Simulation summary

GFN1-xTB (tight binding) run on rhombohedral Si₃C [R3m], uniaxially strained by -1.5% along [11̄00] finished: average volume per atom = 16 Å³/atom
DFT (PBEsol) run on alpha-quartz-type CO₂, P = 4 GPa finished: average volume per atom = 7 Å³/atom [observed: CO2 (Pa-3) at ambient pressure: volume = 14.82 Å³/atom (150 K, diffraction)]
GFN1-xTB (tight binding) run on monoclinic NbWS₃Se [C2/m], ε_biax = +1.5% in the (100) plane (remark: doubtful: the cells may differ in a second way, such as a distortion that only some of them made, so their differences needn't come from the stated change) finished: average volume per atom = 17 Å³/atom
DFT-LDA run on monoclinic Sb₂Ga₃As₅ [Cm] (remark: doubtful: the cells may differ in a second way, such as a distortion that only some of them made, so their differences needn't come from the stated change) finished: average volume per atom = 24 Å³/atom
DFT-LDA run on CoF2 [P42/mnm] finished: average volume per atom = 11 Å³/atom [observed: volume = 11.69 Å³/atom (diffraction)]
rev-vdW-DF2 run on trigonal Mo₃ReS₅Se₃ [P3m1], uniaxially strained by -1.2% along [112̄0] finished: average volume per atom = 19 Å³/atom
DFT (PBEsol) run on monoclinic Ta₂W₃N₅ [Cm], ε_biax = -1.5% in the (010) plane finished: average volume per atom = 10 Å³/atom
DFT (PBEsol) run on tetragonal ordered SrZr₀.₅Hf₀.₅O₃ [I4/m] finished: average volume per atom = 14 Å³/atom
r2SCAN+D3(BJ) run on monoclinic KBiTi₂O₆ [C2/m] finished: average volume per atom = 16 Å³/atom
MACE-MPA-0 (machine-learned potential) run on monoclinic LuScAl₂O₆ [P2₁/c] finished: average volume per atom = 11 Å³/atom
DFT (PBEsol) run on cubic LiPtGa₂ [Fm3̄m] finished: average volume per atom = 14 Å³/atom [observed: volume = 13.87 Å³/atom (diffraction)]
PBE+D3(BJ) run on orthorhombic BaS₂ [Cmmm] finished: average volume per atom = 28 Å³/atom [observed: BaS2 (C2/c): volume = 29.04 Å³/atom (diffraction)]
DFT (PBEsol) run on cubic CoMgCr₄O₈ [F4̄3m] (remark: not the ground state) finished: average volume per atom = 10 Å³/atom
optB88-vdW run on monoclinic BiInTa₂Se₈ [P2], P = 1.5 GPa finished: average volume per atom = 25 Å³/atom
rev-vdW-DF2 run on monoclinic GaAlBN₃ [Cm], P = 16 GPa finished: average volume per atom = 9 Å³/atom
PBE+D3(BJ) run on rhombohedral CuHFCl [R3m] finished: average volume per atom = 17 Å³/atom
DFT (PBEsol) run on tetragonal KGdCo₂O₆ [P4/mmm] finished: average volume per atom = 10 Å³/atom
EAM (force field) run on tetragonal Fe₂Co₂PtNi₃ [P4mm], uniaxially strained by -3% along [001] finished: average volume per atom = 11 Å³/atom
PBE+U run on orthorhombic CaNi₂Pb₂O₇ [Cmc2₁] finished: average volume per atom = 13 Å³/atom
Stillinger-Weber (force field) run on monoclinic Zn₆S₅Te [Cm], uniaxially strained by -1% along [100] finished: average volume per atom = 21 Å³/atom
DFT (PBEsol) run on orthorhombic ordered Hf₀.₂₅Zr₀.₇₅O₂ [Pmmm] finished: average volume per atom = 13 Å³/atom
PET-OMat-S (machine-learned potential) run on rhombohedral Y₃Sc₂Al₂N₇ [R3m], ε_biax = -0.5% in the (0001) plane finished: average volume per atom = 12 Å³/atom
DFT-LDA run on Cu2ZnSnSe4 [I-42m], -2% uniaxial strain along [001] finished: average volume per atom = 22 Å³/atom [observed: unstrained Cu2ZnSnSe4 (I-42m): volume = 22.93 Å³/atom (diffraction)]
DFT (PBE) run on PdSe [P42/m], +3% biaxial strain in the (001) plane finished: average volume per atom = 21 Å³/atom [observed: unstrained PdSe (P42/mbc): volume = 19.50 Å³/atom (153 K, diffraction)]